crystal & symmetry & case & method & remark & result & measured \\
\hline
Be2ZnCdSe4 & Pc & - & DFT-PBEsol & - & cell volume per atom 20.5 Å3/atom & - \\
CMn4P & I422, tetragonal & on the lattice of Mn4BC & SevenNet-l3i5 (machine-learned potential) & without LO-TO splitting & top zone-centre optical mode 521 1/cm & - \\
CoLa3Sn & Pm-3m, cubic & +1.6% biaxial strain in the (111) plane & DFT-PBEsol & - & lowest zone-centre optic mode frequency (negative when imaginary) 58.23 1/cm & - \\
pyrite-type N2Si & - & +0.5% uniaxial strain along [110] & r2SCAN+D3(BJ) & - & static εr 10.6 & - \\
HgMgS4Zn2 & P3m1, trigonal & - & GLLB-SC & - & effective mass of electrons 0.20 m_e & - \\
CoRhW2 & Pmm2, orthorhombic & - & r2SCAN+rVV10 & - & cell volume per atom 13.7 Å3/atom & - \\
cubic BAs & F-43m & +3% uniaxial strain along [001], other dimensions held & PET-MAD-S 1.6 (machine-learned potential) & - & lowest zone-centre optic mode frequency (negative when imaginary) 653.3 1/cm & - \\
CIn3N3Si & Pm, monoclinic & - & DFT-HSE06 & - & theoretical VBM–CBM gap 1.85 eV & - \\
A15 Nb3Pt & Pm-3n, cubic & - & DFT-r2SCAN & - & lattice constant a 5.168 Å; ρ 11.40 g/cm3; average nearest-neighbor distance ⟨dNN⟩ 2.660 Å; Pt–neighbour distance averaged over the 12 closest atoms 2.889 Å & a = 5.15 Å (experimental value quoted from earlier compilations), density 11.5 g/cm³ \\
Ga2MnO2S2 & C2, monoclinic & - & AM05 & not the ground state & net spin moment 0.71 μB per atom & - \\
LaSc & P-6m2, hexagonal & - & DFT-r2SCAN & - & cell volume per atom 30.7 Å3/atom & - \\
CuIr2Pt & P4/mmm, tetragonal & - & DFT-HSE06 & - & formation energy per atom 0.22 eV atom⁻¹ & - \\
As3B4P & P-43m, cubic & - & MGGAC & - & effective mass of electrons 0.30 m_e & - \\
1T-HfSe2 & P-3m1, trigonal & -0.8% uniaxial strain along [1-100] & r2SCAN+D3(BJ) & without LO-TO splitting & top zone-centre optical mode 223 1/cm & - \\
AgAlCd2Te4 & I-42m, tetragonal & at 1.5 GPa & DFT (LDA) & without LO-TO splitting & top zone-centre optical mode 314 1/cm & - \\
FSeY & Pnma, orthorhombic & - & HISS & - & theoretical VBM–CBM gap 3.83 eV & - \\
Nb2Ag & I4/mcm & - & DFT-r2SCAN & - & direction-averaged ωp 3.653 eV; ħω_p,ab 3.739 eV; Drude plasma energy ħω_p along the c axis 3.474 eV; (ρλ)_avg over directions 12.20 10⁻¹⁶ Ω m²; (ρλ)_ab 11.82 10⁻¹⁶ Ω m²; ρλ figure of merit for c-axis transport 13.02 10⁻¹⁶ Ω m² & - \\
Pb2ZnO2Br2 & C2/m & on the lattice of Pb2ZnO2I2 & rVV10 & without LO-TO splitting & top zone-centre optical mode 521 1/cm & - \\
Pd3Se4V & P-43m, cubic & - & DFT-HSE06 & - & theoretical VBM–CBM gap 0.00 eV & - \\
Ga2AlN2As & P3m1 & at 2 GPa & DFT-PBEsol & - & cell volume per atom 14.0 Å3/atom & - \\
Ca2ZnNiRu & Cm & - & DFT-r2SCAN & - & cell volume per atom 19.8 Å3/atom & - \\
ordered AlAs0.75Sb0.25 & Pmm2, orthorhombic & +0.5% biaxial strain in the (001) plane & DFT-PBEsol & - & E_strained − E_unstrained 0.354 meV/atom; average in-plane stress (σxx + σyy)/2 (tensile > 0) 0.486 GPa & - \\
stannite-type Cu2GeSe4Zn & - & -2% biaxial strain in the (001) plane & DFT-HSE06 & - & cell volume per atom 21.7 Å3/atom & unstrained Cu2GeSe4Zn (I-42m): volume 21.73 Å³/atom (diffraction) \\
ordered Ta0.5Nb0.5Mo4 & Cmmm, orthorhombic & - & HSE12s & - & theoretical VBM–CBM gap 0.00 eV & - \\